Simulation summary

## N3W2 (space group R-3m, rhombohedral)
r2SCAN meta-GGA results
atomic volume: 11 Å³ per atom

## K2O7W2 (space group P21/c, monoclinic)
r2SCANh results
atomic volume: 14 Å³ per atom
observed: volume 14.36 Å³/atom (diffraction)

## MnPZr (space group Pnma, orthorhombic)
r2SCAN meta-GGA results
atomic volume: 15 Å³ per atom

## Sr3(SO4)F4 (space group Pmma)
HSE06 hybrid DFT results
atomic volume: 15 Å³ per atom

## KLiO (space group P4/nmm, tetragonal)
r2SCAN meta-GGA results
atomic volume: 13 Å³ per atom

## CdI2-type IrTe2
r2SCAN+D4 results
atomic volume: 24 Å³ per atom
observed: IrTe2 (C2): volume 23.77 Å³/atom (100 K, diffraction)

## GdMg3Mo6NO15 (space group P3m1, trigonal)
r2SCAN+U results
atomic volume: 12 Å³ per atom

## Cr3MgN4 (space group Cmmm, orthorhombic)
r2SCAN meta-GGA results
atomic volume: 9 Å³ per atom

## AsPSe3 (space group Pnn2, orthorhombic)
r2SCAN+D4 results
atomic volume: 26 Å³ per atom

## In23NbS48Sb8 (space group Pm, monoclinic)
HSEsol results
atomic volume: 23 Å³ per atom

## CaHf7S12 (space group C2/m, monoclinic)
r2SCAN meta-GGA results
atomic volume: 21 Å³ per atom

## La3Ga4ClF (space group R3m)
r2SCAN+rVV10 results
atomic volume: 23 Å³ per atom

## N5Ti2W3 (space group C2, monoclinic)
r2SCAN meta-GGA results
atomic volume: 10 Å³ per atom

## Ta4AsSe (space group Pmma)
r2SCAN+rVV10 results
atomic volume: 18 Å³ per atom

## Ge3MnO24P6Sr2 (space group P1, triclinic)
r2SCANh results
atomic volume: 12 Å³ per atom

## BiInTi2 (space group P4/nmm, tetragonal)
r2SCAN meta-GGA results
atomic volume: 24 Å³ per atom

## Ni20Po3Se4Ta4Te (space group Amm2, orthorhombic)
r2SCAN+rVV10 results
atomic volume: 16 Å³ per atom

## Br8Nb5Te2 (space group C2/m, monoclinic)
r2SCAN+D4 results
atomic volume: 26 Å³ per atom

## C8CuGe4Se8Ta16 (space group R3m, rhombohedral)
r2SCAN meta-GGA results
atomic volume: 16 Å³ per atom

## Ni4SiY (space group Cmmm, orthorhombic)
r2SCAN meta-GGA results
atomic volume: 13 Å³ per atom

## GaO6SbSn (space group P42nm, tetragonal)
DFT-LDA results
atomic volume: 11 Å³ per atom

## AlFeNi2 (space group Fm-3m, cubic)
r2SCAN meta-GGA results
atomic volume: 12 Å³ per atom

## C4Hf3Sn2Ta3 (space group P-3m1, trigonal)
r2SCAN meta-GGA results
atomic volume: 15 Å³ per atom

## K2O3Si (space group Cmcm, orthorhombic), NSP calculation
r2SCAN meta-GGA results
atomic volume: 16 Å³ per atom
observed: K2O3Si (P21/c): volume 16.80 Å³/atom (diffraction)

## SbAsPCl13 (space group Cmc21)
r2SCAN+rVV10 results
atomic volume: 28 Å³ per atom

## Li3Se4Ta (space group C2/c, monoclinic)
r2SCAN+rVV10 results
atomic volume: 20 Å³ per atom

## HInO5Se (space group P21/c, monoclinic)
HSE06+D3 results
atomic volume: 13 Å³ per atom

## Mn3Mo2N6Ni (space group P-3m1, trigonal)
r2SCAN meta-GGA results
atomic volume: 10 Å³ per atom

## In26LiP26W (space group Cm, monoclinic)
r2SCAN meta-GGA results
atomic volume: 25 Å³ per atom

## Cl2Ge2I2PtTe2 (space group P-3m1, trigonal)
r2SCAN+D4 results
atomic volume: 30 Å³ per atom

## Na5SiP3 (space group P21/c)
r2SCAN meta-GGA results
atomic volume: 21 Å³ per atom

## ScHfFe4 (space group P63mc)
r2SCAN meta-GGA results
atomic volume: 15 Å³ per atom